## monoclinic Cl2Mn2S (space group C2/m), neutral Va(Cl), cell size N_atoms = 30
rVV10 results
computed maximum gap around the Fermi energy: 1.201 eV
computed highest occupied to lowest unoccupied eigenvalue gap: 0.000 eV

## tetragonal AtLa3O4 (space group P4/mmm)
HSE06 hybrid DFT results
computed maximum gap around the Fermi energy: 3.891 eV
computed highest occupied to lowest unoccupied eigenvalue gap: 3.891 eV

## orthorhombic Ge2N8SiZr3 (space group Imm2), neutral Si(i), cell size N_atoms = 28
HSE06 hybrid DFT results
remark: doubtful: the cells may differ in a second way, such as a distortion that only some of them made, so their differences needn't come from the stated change
computed maximum gap around the Fermi energy: 1.462 eV
computed highest occupied to lowest unoccupied eigenvalue gap: 1.462 eV

## monoclinic Al4As3Ga2P3 (space group Pm), neutral Va(Al) (site 2 of 4), cell size N_atoms = 24
MS2 results
computed maximum gap around the Fermi energy: 1.260 eV
computed highest occupied to lowest unoccupied eigenvalue gap: 0.000 eV

## Pb2SnSe2Te (space group P-3m1)
DD-RSH-CAM results
computed maximum gap around the Fermi energy: 0.286 eV
computed highest occupied to lowest unoccupied eigenvalue gap: 0.286 eV

## RhS3Sb, Ni(Rh) in a sheet, 1 of 8 replaced
HISS results
computed maximum gap around the Fermi energy: 1.131 eV
highest spin moment of any atom: 1.596 μ_B

## LiCu2TaSe4 (space group P-42m), Hf substituting for Ta, 1 in 4
DFT (PBEsol) results
computed maximum gap around the Fermi energy: 1.571 eV
computed highest occupied to lowest unoccupied eigenvalue gap: 0.000 eV

## MoReS6Ta, neutral Va(S) (next to 1 Re and 2 Ta) in a sheet, cell size N_atoms = 27
vdW-DF3-opt1 results
computed maximum gap around the Fermi energy: 0.950 eV
computed highest occupied to lowest unoccupied eigenvalue gap: 0.950 eV

## hexagonal F2HLi (space group P63/mmc), neutral Va(F), cell size N_atoms = 32
DFT (PBEsol) results
remark: doubtful
computed maximum gap around the Fermi energy: 2.947 eV

## hexagonal Ga2SSe (space group P-6m2)
HSE06+D3(BJ) results
computed maximum gap around the Fermi energy: 1.970 eV
computed highest occupied to lowest unoccupied eigenvalue gap: 1.970 eV

## PbCd5Se6 (space group R3), neutral Se interstitial, 24-atom cell
r2SCAN+rVV10 results
computed maximum gap around the Fermi energy: 0.976 eV
computed highest occupied to lowest unoccupied eigenvalue gap: 0.976 eV

## triclinic K4P2PdS8 (space group P-1)
HSE06 hybrid DFT results
computed maximum gap around the Fermi energy: 2.853 eV
computed highest occupied to lowest unoccupied eigenvalue gap: 2.853 eV

## rhombohedral MgMn2O6Sn (space group R3), H(O) (site 1 of 2), 1 of 24 replaced
HSE06 hybrid DFT results
computed maximum gap around the Fermi energy: 1.990 eV
computed highest occupied to lowest unoccupied eigenvalue gap: 1.990 eV
total spin magnetic moment of the cell: 33 μ_B
highest spin moment of any atom: 4.325 μ_B

## triclinic AgCN4H4 (space group P-1), Pt(Ag), 1 of 4 replaced
HSE06+D3(BJ) results
remark: doubtful
computed maximum gap around the Fermi energy: 1.585 eV

## tetragonal Ag2GeMgSe4 (space group I-4), Pb(Ag) (site 2 of 2), 1 of 8 replaced
HSE06 hybrid DFT results
computed maximum gap around the Fermi energy: 0.986 eV
computed highest occupied to lowest unoccupied eigenvalue gap: 0.000 eV

## In4Ga3P3Sb4 (space group P1), Al substituting for In (site 2 of 4), 1 in 8
HSE06 hybrid DFT results
computed maximum gap around the Fermi energy: 0.760 eV
computed highest occupied to lowest unoccupied eigenvalue gap: 0.760 eV

## orthorhombic AuLaOS (space group Cmme)
HSE06 hybrid DFT results
computed maximum gap around the Fermi energy: 1.586 eV
computed highest occupied to lowest unoccupied eigenvalue gap: 1.586 eV

## trigonal Cd5HgS3Se3 (space group P3m1), Li(Hg), 1 of 4 replaced
HSE06 hybrid DFT results
computed maximum gap around the Fermi energy: 1.372 eV
computed highest occupied to lowest unoccupied eigenvalue gap: 0.000 eV

## monoclinic Si5Sn3 (space group Pm), Bi(Sn) (site 1 of 3), 1 of 12 replaced
TASK results
computed maximum gap around the Fermi energy: 0.553 eV
computed highest occupied to lowest unoccupied eigenvalue gap: 0.000 eV

## rhombohedral Al3CrMg2S8 (space group R-3m), neutral Va(Mg), cell size N_atoms = 28
HSE06 hybrid DFT results
computed maximum gap around the Fermi energy: 1.462 eV
computed highest occupied to lowest unoccupied eigenvalue gap: 0.182 eV
total spin magnetic moment of the cell: 7.999 μ_B
highest spin moment of any atom: 3.027 μ_B

## BeCd2SeTe2 (space group Imm2)
MN12-SX results
computed maximum gap around the Fermi energy: 1.797 eV
computed highest occupied to lowest unoccupied eigenvalue gap: 1.797 eV

## orthorhombic zinc silicon nitride
DFT (PBEsol) results
computed maximum gap around the Fermi energy: 3.395 eV
computed highest occupied to lowest unoccupied eigenvalue gap: 3.395 eV

## KGeO6I (space group P312)
CAM-B3LYP results
computed maximum gap around the Fermi energy: 7.727 eV
computed highest occupied to lowest unoccupied eigenvalue gap: 7.727 eV

## 2H-tungsten diselenide, Sb(Se), 1 of 16 replaced
GFN1-xTB (tight binding) results
computed maximum gap around the Fermi energy: 0.552 eV
computed highest occupied to lowest unoccupied eigenvalue gap: 0.000 eV
experimental value: undoped WSe2 (P63/mmc): band gap 1.25 eV (an indirect gap, at an unstated temperature)